Simulation summary

Si2N (P4_2/mnm, tetragonal) by r²SCAN → near-Fermi-level density of states (DOS, window half-width ≈ 0.2 eV) 0.255 states/eV per atom
ordered Cs0.25Na0.75Cl (Pm-3m, cubic) by GGA-PBEsol (remark: doubtful: the cell and its end members may not have kept one structure) → energy of mixing ΔE_mix (reference states: NaCl and CsCl, both in space group Fm-3m) 159.1 meV per atom
WSi (Pm-3m, cubic) by GGA-PBEsol → ρ_calc 12.65 g/cm3, mean nearest-neighbour distance 2.624 Å, length of lattice vector a 3.030 Å, mean distance d_avg of the 8 nearest atoms from the Si site 2.624 Å
Rb2PdF6 (Fm-3m, cubic) by optB86b-vdW → computed smallest direct gap 2.275 eV
tetragonal TlInTe2 by GGA-PBEsol → incompressibility 27 GPa; vs expt.: bulk modulus 19.4 GPa (tetragonal TlSe-type (B37), powder, high-pressure synchrotron XRD)
AlBN2 (R3m), -0.8% biaxial strain in the (0001) plane by GGA-PBEsol → elastic constant C33 693.3 GPa, elastic constant C44 118.1 GPa, ΔE vs. the undeformed cell 1.973 meV per atom, direction-averaged in-plane stress σip (positive for tension) -4.777 GPa, Voigt-Reuss-Hill Poisson ratio ν_VRH 0.266, polycrystalline longitudinal elastic wave velocity vl 11.70 km s⁻¹
NbMo3 (P2/m) by GGA-PBEsol → Voigt-Reuss-Hill Poisson ratio ν_VRH 0.312, polycrystalline longitudinal elastic wave velocity vl 6.345 km s⁻¹, transverse sound velocity vt of the polycrystalline aggregate 3.319 km s⁻¹, elastic Debye temperature θD 440.6 K
beta-cristobalite-type GeO2 (I-42d) by PET-OMAD-S (machine-learned potential) → average lattice thermal conductivity at 300 K 13.93 W/m·K, phonon thermal conductivity perpendicular to the c-axis at 300 K 15.23 W/m·K, lattice thermal conductivity κL along c at 300 K 11.32 W/m·K, average κL at 300 K (isotopically pure) 14.20 W/m·K; vs expt.: GeO2 (P42/mnm): thermal conductivity 52.9 W/(m K) (film, 1100 nm, along c, 300 K, time-domain thermoreflectance)
zinc-blende AlP (F-43m, cubic), under biaxial strain of +3% in the (001) plane by GGA-PBEsol (remark: doubtful: the result may have an error that comes from the set-up or the analysis) → electron band mass 0.36 m_e
Mn2B (I4/mcm, tetragonal) by DFT-LDA → heat of formation -0.50 eV per atom; vs expt.: formation enthalpy -91.6 kJ/mol (tetragonal, 298 K)
InAl2N3 (P3m1, trigonal) by PBEsol on HSE06 bands + spin-orbit coupling → orientation-averaged electron mobility at 300 K 788.0 cm²/(V s), basal-plane electron mobility at 300 K 718.3 cm²/(V s), mobility of electrons parallel to the c axis at T = 300 K 927.6 cm²/(V s), mean μe in the strained plane at 300 K 718.3 cm²/(V s), μn (300 K, normal to strain plane) 927.6 cm²/(V s), orientation-averaged mobility of holes at 300 K 26.28 cm²/(V s)
CdTe, under an applied pressure of 2 GPa by GGA-PBEsol → V/N 32.7 Å³ per atom; vs expt.: CdTe (F-43m) at ambient pressure: volume 34.01 Å³/atom (diffraction)
B2 HfRu (Pm-3m, cubic) by r²SCAN → near-Fermi-level density of states (DOS, window half-width ≈ 0.2 eV) 0.176 states/eV per atom, average band velocity magnitude at EF 6.935 10⁵ m/s, Drude plasma energy ħω_p averaged over directions 4.175 eV, orientation-averaged ρλ product 23.27 10⁻¹⁶ Ω m²
CaZn2Sb2 (P-3m1, trigonal), under an applied pressure of 6 GPa by GGA-PBEsol → near-Fermi-level density of states (DOS, window half-width ≈ 0.2 eV) 0.054 states/eV per atom, elastic constant C11 119.4 GPa, elastic constant C12 65.09 GPa, elastic constant C13 51.25 GPa, elastic constant C33 105.9 GPa, elastic constant C44 -12.31 GPa
AlB2-type LuB2 (P6/mmm, hexagonal) by GGA-PBE → V/N 11.2 Å³ per atom; vs expt.: volume 11.26 Å³/atom (diffraction)
Nb2GaC MAX phase (P6_3/mmc, hexagonal) by GGA-PBEsol → near-Fermi-level density of states (DOS, window half-width ≈ 0.2 eV) 0.426 states/eV per atom